DFT results

K2Ni3Te4 (Fmmm) by r2SCAN → volume 28.1 Å3/atom
Li4MgF6 (C2) by HSE06 → volume 9.2 Å3/atom
BaCaSiO4 (P3m1) by PBE → volume 15.0 Å3/atom [measured: BaCaSiO4 (P63mc): volume = 13.17 Å³/atom (diffraction)]
KCuMoS4 (P4/nbm) by r2SCAN → volume 26.1 Å3/atom
U3Si2C2 (I4/mmm) by r2SCAN → volume 17.1 Å3/atom
Bi25O24Cl27 (Cm) by r²SCAN+rVV10 → volume 19.8 Å3/atom
LaScSe3 (Pnma) by HSE06 → volume 25.8 Å3/atom
SrTiGeO5 (C2/c) by PBE → volume 13.2 Å3/atom [measured: SrTiGeO5 (P21/c): volume = 12.75 Å³/atom (diffraction)]
Eu(OH)2Cl (P21/m) by r²SCAN+rVV10 → volume 11.9 Å3/atom
BaP2N4 (Imm2) by PBE → volume 13.5 Å3/atom
TiO2 (P21/c) by r2SCAN → volume 10.3 Å3/atom [measured: TiO2 (P42/mnm): volume = 10.41 Å³/atom (diffraction)]
CaY2Se4 (C2/m) by HSEsol → volume 28.1 Å3/atom
LiNd (Pm-3m) by r2SCAN → volume 28.4 Å3/atom
Li4NBr (R-3m) by r²SCAN+rVV10 → volume 13.4 Å3/atom
NaInAl2S4 (P4/mcc) by r²SCAN+rVV10 → volume 21.0 Å3/atom
BiTeCl (P63mc) by r²SCAN+D4 → volume 33.5 Å3/atom
Cr8O11 (P2) by r²SCAN+U → volume 10.2 Å3/atom
CaEuSi4 (P-3m1) by r2SCAN → volume 21.4 Å3/atom
Pt2Al (Fm-3m) by PBE → volume 16.5 Å3/atom
Cs2S (Pbca) by r2SCAN → volume 42.0 Å3/atom [measured: Cs2S (Pnma): volume = 39.93 Å³/atom (diffraction)]
PtAuSe3 (P2/m) by r²SCAN+rVV10 → volume 24.3 Å3/atom
RbNa3PbO3 (P21) by r2SCAN → volume 21.3 Å3/atom
LiScZrO4 (P2/c) by r2SCAN → volume 12.2 Å3/atom
CoMnF6 (P21/c) by r²SCAN+U → volume 12.2 Å3/atom
U3Pd2Ga9 (Immm), no spin by r2SCAN → volume 17.9 Å3/atom
Na2LiSn (F-43m) by r2SCAN → volume 24.1 Å3/atom
Ba3AlSe4F (I4/mcm) by PBE → volume 28.9 Å3/atom
Sc6Be7Si5 (P-62m) by PBE → volume 14.5 Å3/atom
KAuI2 (Pnma) by r²SCAN+rVV10 → volume 37.0 Å3/atom
scheelite-type RbIO4 by r²SCAN+rVV10 → volume 18.3 Å3/atom [measured: volume = 19.04 Å³/atom (diffraction)]
CaRe2B6 (Immm) by PBE → volume 10.1 Å3/atom
Bi2UO6 (P-3m1) by r²SCAN+rVV10 → volume 13.7 Å3/atom